PET-OMAD-S (machine-learned potential) run on copper tantalum selenide (Cu3TaSe4) (No. 215) (remark: without LO-TO splitting) finished: maximum zone-center phonon frequency (no LO-TO splitting) = 271 cm-1
SevenNet-0 (machine-learned potential) run on cubic Ca3NAs, at the lattice parameters of Ca3NP (remark: without LO-TO splitting) finished: maximum zone-center phonon frequency (no LO-TO splitting) = 336 cm-1
DFT (PBEsol) run on ordered Ge0.25Si0.75C (No. 156), (0001)-plane biaxial strain: +1.5% (remark: without LO-TO splitting) finished: maximum zone-center phonon frequency (no LO-TO splitting) = 881 cm-1
DFT (PBEsol) run on chromium disilicide (CrSi2) (No. 181), +2.4% strain applied along the [0001] axis (remark: without LO-TO splitting) finished: maximum zone-center phonon frequency (no LO-TO splitting) = 468 cm-1 [observed: unstrained CrSi2 (P6422): highest zone-centre phonon = 456 cm⁻¹ (single crystal, 295 K, circularly polarised Raman)]
DFT (r2SCAN) run on zinc blende indium antimonide (No. 216), at 8 GPa (remark: without LO-TO splitting) finished: maximum zone-center phonon frequency (no LO-TO splitting) = 208 cm-1 [observed: InSb (zincblende, F-43m) at ambient pressure: highest zone-centre phonon = 179.6 cm⁻¹ (300 K, polarized micro-Raman)]
PET-OMat-S (machine-learned potential) run on Ti2SiN (R-3m) (remark: without LO-TO splitting) finished: maximum zone-center phonon frequency (no LO-TO splitting) = 587 cm-1
DFT (PBEsol) run on MoMg (Pm-3m) (remark: without LO-TO splitting) finished: maximum zone-center phonon frequency (no LO-TO splitting) = 313 cm-1
PET-OMAD-S (machine-learned potential) run on Sn2SbIn (No. 225) (remark: without LO-TO splitting) finished: maximum zone-center phonon frequency (no LO-TO splitting) = 90 cm-1
DFT (PBEsol) run on rock salt zinc oxide, (001)-plane biaxial strain: -1% (remark: without LO-TO splitting) finished: maximum zone-center phonon frequency (no LO-TO splitting) = 270 cm-1 [observed: ZnO (P63mc): highest zone-centre phonon = 552 cm⁻¹ (the silent B1 mode, at 10 K, by inelastic neutron scattering, on a single crystal)]
PET-OMAD-S (machine-learned potential) run on YTaS2 (No. 166) (remark: without LO-TO splitting) finished: maximum zone-center phonon frequency (no LO-TO splitting) = 333 cm-1
MACE-MPA-0 (machine-learned potential) run on LaLuAl2O6 (No. 155) (remark: without LO-TO splitting) finished: maximum zone-center phonon frequency (no LO-TO splitting) = 739 cm-1
PET-OMat-S (machine-learned potential) run on TiTa2IrCo8 (No. 8) (remark: without LO-TO splitting) finished: maximum zone-center phonon frequency (no LO-TO splitting) = 276 cm-1